Computed values

tetragonal CsNa2NiF5 (P4/mbm) | PBE+U | V/N 16 Å3/atom
rhombohedral Hf2Ti2CN3 (R-3m), ε_[0001] = +3%, uniaxial | DFT-PBE | density of states within about 0.2 eV of the Fermi energy 0.347 states/eV per atom | total energy per atom referenced to zero strain 11.88 meV per atom | uniaxial stress (tension positive) 11.57 GPa
trigonal WMoN2 (P3m1) | r²SCAN+D3(BJ)-ATM | density of states within about 0.4 eV of the Fermi energy 0.355 states/eV per atom
orthorhombic FePtPdNi (Pmmm) | DFT-PBE (remark: doubtful: it includes the strain energy of another functional's geometry) | ΔE_f -0.1 eV/atom
Zr3TiO8 (I-42m), +1.5% biaxial strain in the (001) plane | rigid-ion Morse (force field) | V/N 11 Å3/atom
monoclinic sodium metathioborate (NaBS2) (P2_1/c), under biaxial strain of +2.25% in the (001) plane, other dimensions fixed | DFT-PBEsol (remark: doubtful) | CBM effective mass 1.02 m₀
rhombohedral Sc3Al2N5 (R-3m) | DFT-PBEsol | calculated band-gap energy 0.4 eV
tetragonal MnCo7 (P4/mmm), biaxially strained by +2% in the (110) plane | MEAM (force field) | V/N 11 Å3/atom
cubic PtPdSi (F-43m) | DFT-PBE | density of states within about 0.2 eV of the Fermi energy 0.477 states/eV per atom | average band velocity magnitude at E_F 6.290 10⁵ m/s
PbSnSTe (R3m), +1.2% biaxial strain in the (0001) plane | PW91 (remark: doubtful: the gap is so narrow that the bands may be crossed or inverted) | calculated min. direct gap 0.132 eV
tetragonal potassium niobium oxide | DFT-r2SCAN | frequency of the lowest Γ-point optical mode (negative values denote imaginary frequencies) -121.9 cm^-1 | average high-frequency dielectric constant 5.079 | mean long-wavelength refractive index 2.254 | birefringence (n_e − n_o) -0.219; vs experimental value: KNbO3 (Amm2): electronic permittivity 4.69, refractive index 2.33 (at 633 nm), size of the birefringence 0.1478 (single crystal)
cubic lead nickel tungstate (Pb2NiWO6) (Fm-3m), ε_[001] = -2%, uniaxial | DFT-PBEsol | net spin moment 0.2 μ_B/atom
W3MoS8 (P-6m2), +2.25% shear strain between [1-100] and [0001] | PBE+D3(BJ) | orientationally averaged effective hole mass (harmonic average) 0.671 m₀ | total energy per atom referenced to zero strain 0.591 meV per atom | τ 0.470 GPa
trigonal LiSbTe2 (P-3m1), ε_[0001] = -3%, uniaxial | vdW-DF-cx | frequency of the lowest Γ-point optical mode (negative values denote imaginary frequencies) 60.90 cm^-1
orthorhombic Ga6AlSb7 (Imm2) | DFT-r2SCAN | orientationally averaged effective hole mass (harmonic average) 0.078 m₀
tetragonal Tl2201 (Tl2Ba2CuO6) (I4/mmm), biaxially strained by +3% in the (100) plane | DFT (LDA) | calculated band-gap energy 0.0 eV
tetragonal In5PAs4 (I-4m2), biaxially strained by +4.5% in the (001) plane | PET-OMat-S+D3(BJ) (machine-learned potential) | total energy per atom referenced to zero strain 23.27 meV per atom | mean in-plane stress σ_∥ (positive = tensile) 2.786 GPa
ZrCoNiSi2 (I-4m2) | PW91 | density of states within about 0.2 eV of the Fermi energy 0.698 states/eV per atom | degree of spin polarisation around E_F 11.08 % | maximum atom-resolved spin moment 0.346 μB
trigonal MgHgO2 (P3m1) | MACE-MPA-0 (machine-learned potential) (remark: without LO-TO splitting) | highest-frequency Γ mode without LO–TO splitting 536 cm^-1
CaTiO3 (P4mm) | MACE-MPA-0 (machine-learned potential) | V/N 13 Å3/atom; vs experimental value: CaTiO3 (Pnma): volume 11.18 Å³/atom (diffraction)
cotunnite hafnium dioxide, biaxially strained by -2.25% in the (100) plane | r²SCAN+rVV10 | calculated min. direct gap 3.627 eV; vs experimental value: unstrained HfO2 (monoclinic, P21/c): smallest direct gap 5.61 eV (powder, 300 K, diffuse reflectance)
trigonal MgZnSSe (P3m1) | DFT-PBEsol | V/N 22 Å3/atom
cubic BaSrHf2O6 (Fm-3m) | DFT-PBEsol | frequency of the lowest Γ-point optical mode (negative values denote imaginary frequencies) 58.24 cm^-1
rhombohedral CdTiAs2 (R3m) | DFT-HSE06 | calculated band-gap energy 0.8 eV